compound & space group & system & method & remark & result & observed \\
\hline
tetragonal ScTiV$_{2}$Ge$_{2}$ & No. 99 & - & r²SCAN & - & highest magnetic moment on any atom 0.51 Bohr magnetons; magnetic polarization J 0.00 T; magnitude of the spin polarization at the Fermi level 0.0 %; magnetic energy difference ΔE = E$_{other}$ − E$_{FM}$ (lowest-energy other order) -5.8 meV per magnetic atom & - \\
tetragonal Sc$_{2}$Rh$_{5}$B$_{2}$Te & No. 127 & - & r²SCAN & - & net magnetization 0.00 μB per atom & - \\
LaYbBiTe & F-43m & - & r2SCAN+rVV10 & - & heat of formation -1.53 eV atom⁻¹ & - \\
beta-hafnium nitride iodide & - & - & r2SCAN+D4 & - & mass density 8.46 g/cm3; decomposition energy (negative if stable) 53 meV/atom & - \\
Zn2P2S6 & C2/m & - & rev-vdW-DF2 & - & heat of formation -0.45 eV atom⁻¹ & - \\
tetragonal SrNi$_{2}$Sb$_{2}$ & No. 139 & - & r2SCAN+rVV10 & - & volume 20.9 Å³/atom & - \\
LiMgAlF6 & P312 & - & r²SCAN & - & net magnetization 0.00 μB per atom & - \\
tetragonal LaBiOS$_{2}$ & - & - & r2SCAN+rVV10 & - & mass density 6.26 g/cm3; decomposition energy (negative if stable) -5 meV/atom; atomisation energy per atom 5.12 eV atom⁻¹ & - \\
orthorhombic YAlS$_{3}$ & No. 62 & phosphorus dopant on a sulfur site (P$_{S}$) & the study of a defect (r2SCAN+rVV10, against HSE06's band edges) & - & defect formation enthalpy at mid-gap E$_{F}$ under the growth conditions most favourable to the defect 1.16 eV & - \\
TlSe-type thallium indium disulfide & No. 140 & (110)-oriented surface & HSE06, with the vacuum from r2SCAN+rVV10 & - & ionisation energy (IE) of the most stable crystal face calculated with HSE06 4.75 eV; EA (HSE06) 3.36 eV & - \\
orthorhombic YIr$_{2}$Si$_{2}$ & No. 62 & spin-restricted & r²SCAN & - & volume 16.4 Å³/atom & YIr2Si2 (P4/nmm): volume = 16.12 Å³/atom (293 K, diffraction) \\
tetragonal CsRh$_{2}$AsP & No. 107 & (001)-oriented surface & GGA-PBE & - & E$_{surf}$ 0.24 J/m^2 & - \\
monoclinic GeO (germanium(II) oxide) & No. 14 & - & HSE06 & - & computed VBM–CBM gap 2.53 eV & - \\
MgO: MgO with 2 B, 1 C and 2 O added, and 2 Mg removed, structure 5e1156 & - & - & r²SCAN & - & E − E$_{start}$ 0.25 eV & - \\
orthorhombic AcPdGe$_{2}$ & No. 71 & - & r²SCAN & - & net magnetization 0.00 μB per atom & - \\
30 µm thick 2H-AlN layer with a doping concentration of 2 × 10¹⁵ cm⁻³ & - & - & GGA-PBEsol & - & excess energy over the binary phases 0.0 meV/atom & - \\
Si: silicon with 1 As, 2 N and 1 H added, in charge state +1, structure a555d3 & - & - & PBEsol & - & E − E$_{start}$ -0.92 eV & - \\
SnSe with Na impurities at 10^17.5 cm⁻³, grown at 520 °C under conditions corresponding to 1 on a scale from anion-poor (0) to anion-rich (1) & - & - & HSE (33% exact exchange) & - & acceptor energy level 0.00300 eV & - \\
CuGaO$_{2}$ doped with magnesium (10^20.7 atoms/cm³) and silver (10^17.4 atoms/cm³) and grown in 10^−0.5 bar of hydrogen at 1100 °C, copper share 1 and anion share 0.6 & - & - & r2SCAN & hydrogen from H2 or its compound with the anion, whichever gives it the lower chemical potential; a lower limit & log10 of the solid solubility limit in atoms/cm³ 21.50 & - \\
cubic BaLaIr$_{4}$ & No. 216 & (111)-oriented surface, different surface termination & GGA-PBE & - & E$_{surf}$ 1.17 J/m^2 & - \\
tetragonal Na$_{3}$MgSbTe & No. 129 & - & mBJ & - & computed Tran–Blaha modified Becke–Johnson (TB-mBJ) electronic band gap 2.37 eV & - \\
triclinic AlMo$_{6}$S$_{8}$ & No. 1 & - & r²SCAN & - & volume 18.3 Å³/atom & - \\
Lu9Sc3Ga20O48 & R32 & - & HSE06 & - & computed VBM–CBM gap 5.27 eV & - \\
tetragonal SmOCl (samarium oxychloride) & No. 129 & ion: Cu, by: interstitial, directions: 1 & r2SCAN (on a learned potential's structures, which DFT didn't relax again where its forces were small, with any size correction from that potential's own relaxations) & - & Cu interstitial migration barrier 0.95 eV & - \\